First-principles data

[PBE] Cr3Co3Ge2 (#187): crystal density = 8.513 g/cm3, average nearest-neighbor distance ⟨dNN⟩ = 2.513 angstrom, lattice parameter along the a axis = 5.075 angstrom, cell parameter along the c axis = 4.180 angstrom, Co-site bond length averaged over the 12 nearest neighbours = 2.542 angstrom
[PBE] YTlSSe (#160): crystal density = 5.991 g/cm3, average nearest-neighbor distance ⟨dNN⟩ = 2.919 angstrom, lattice parameter along the a axis = 4.110 angstrom, cell parameter along the c axis = 22.98 angstrom, Y-site bond length averaged over the 6 nearest neighbours = 2.827 angstrom
[PBE] Ni2PI (#187): crystal density = 6.693 g/cm3, average nearest-neighbor distance ⟨dNN⟩ = 2.451 angstrom, lattice parameter along the a axis = 3.549 angstrom, cell parameter along the c axis = 6.260 angstrom, Ni-site bond length averaged over the 4 nearest neighbours = 2.339 angstrom
[PBEsol] MnFeCoGe (F-43m): crystal density = 8.946 g/cm3, average nearest-neighbor distance ⟨dNN⟩ = 2.445 angstrom, lattice parameter along the a axis = 5.645 angstrom, Ge-site bond length averaged over the 8 nearest neighbours = 2.445 angstrom [experiment: a = 5.76 Å (quaternary Heusler, Y type, quoted from earlier experiment)]
[PBEsol] CaCu5-type SrPt5: crystal density = 16.07 g/cm3, average nearest-neighbor distance ⟨dNN⟩ = 2.748 angstrom, lattice parameter along the a axis = 5.406 angstrom, cell parameter along the c axis = 4.341 angstrom, Sr-site bond length averaged over the 18 nearest neighbours = 3.351 angstrom [experiment: density = 16.14 g/cm³ (Cu5Ca type), a = 5.39, c = 4.37 Å (quoted from Pearson's handbooks)]
[PBE] VCuNi (Imm2): crystal density = 8.065 g/cm3, average nearest-neighbor distance ⟨dNN⟩ = 2.523 angstrom, lattice parameter along the a axis = 2.543 angstrom, b = 3.672 angstrom, cell parameter along the c axis = 7.637 angstrom, Cu-site bond length averaged over the 12 nearest neighbours = 2.563 angstrom
[PBEsol] Cu2SnGeO6 (R3): crystal density = 6.660 g/cm3, average nearest-neighbor distance ⟨dNN⟩ = 1.955 angstrom, lattice parameter along the a axis = 5.117 angstrom, cell parameter along the c axis = 13.67 angstrom, Cu-site bond length averaged over the 3 nearest neighbours = 2.020 angstrom
[PBEsol] Mg2ZnN2 (#139): crystal density = 3.980 g/cm3, average nearest-neighbor distance ⟨dNN⟩ = 1.959 angstrom, lattice parameter along the a axis = 3.125 angstrom, cell parameter along the c axis = 12.14 angstrom, Mg-site bond length averaged over the 5 nearest neighbours = 2.210 angstrom
[PBE] LiNi2S4 (#227): crystal density = 3.650 g/cm3, average nearest-neighbor distance ⟨dNN⟩ = 2.302 angstrom, lattice parameter along the a axis = 9.723 angstrom, Ni-site bond length averaged over the 6 nearest neighbours = 2.292 angstrom
[PBEsol] rhombohedral CsGeI3: crystal density = 4.867 g/cm3, average nearest-neighbor distance ⟨dNN⟩ = 3.093 angstrom, lattice parameter along the a axis = 8.253 angstrom, cell parameter along the c axis = 10.17 angstrom, I-site bond length averaged over the 2 nearest neighbours = 2.928 angstrom [experiment: a = 8.358, c = 10.61 Å (293 K, diffraction)]
[r2SCAN] PbSi3C2Ge2 (#6): crystal density = 5.564 g/cm3, average nearest-neighbor distance ⟨dNN⟩ = 2.049 angstrom, lattice parameter along the a axis = 5.178 angstrom, b = 3.633 angstrom, cell parameter along the c axis = 7.310 angstrom, angle between the a and c axes of the conventional cell = 91.15 deg
[PBE] ordered Mg0.25Cd0.75S0.5Se0.5 (#156): crystal density = 4.445 g/cm3, average nearest-neighbor distance ⟨dNN⟩ = 2.583 angstrom, lattice parameter along the a axis = 4.257 angstrom, cell parameter along the c axis = 13.89 angstrom, Cd-site bond length averaged over the 4 nearest neighbours = 2.611 angstrom
[PBE] In4AlSb5 (Imm2): crystal density = 5.178 g/cm3, average nearest-neighbor distance ⟨dNN⟩ = 2.801 angstrom, lattice parameter along the a axis = 4.635 angstrom, b = 23.16 angstrom, cell parameter along the c axis = 6.544 angstrom, In-site bond length averaged over the 4 nearest neighbours = 2.865 angstrom
[PBE] ordered InP0.25As0.75 (#25): crystal density = 5.149 g/cm3, average nearest-neighbor distance ⟨dNN⟩ = 2.634 angstrom, lattice parameter along the a axis = 4.336 angstrom, b = 8.685 angstrom, cell parameter along the c axis = 6.124 angstrom, In-site bond length averaged over the 4 nearest neighbours = 2.656 angstrom
[PBEsol] CaZn2PSb (P3m1): crystal density = 4.977 g/cm3, average nearest-neighbor distance ⟨dNN⟩ = 2.598 angstrom, lattice parameter along the a axis = 4.197 angstrom, cell parameter along the c axis = 7.076 angstrom, d_avg (Zn site to first-shell neighbours) = 2.549 angstrom
[PBE] ordered Cd0.5Zn0.5S0.75Se0.25 (#156): crystal density = 4.598 g/cm3, average nearest-neighbor distance ⟨dNN⟩ = 2.461 angstrom, lattice parameter along the a axis = 4.066 angstrom, cell parameter along the c axis = 13.39 angstrom, Cd-site bond length averaged over the 4 nearest neighbours = 2.542 angstrom